Task: estimate the optPBE-vdW result for TaPtAl in Imma.
Answer: volume 16 Å³/atom

Task: estimate the DFT (PBEsol) result for ZnCoP2O7 in P1 (remark: doubtful).
Answer: volume 11 Å³/atom
As measured, ZnCoP2O7 (P21/c) has a volume of 10.92 Å³/atom (294 K, diffraction).

Q: What does SG4 give for WAg2Cu in P4/mmm?
A: The volume is 15 Å³/atom.

Q: What does HSEsol give for NbCo3Al2 in P4/mmm (at 10 GPa)?
A: The volume is 11 Å³/atom.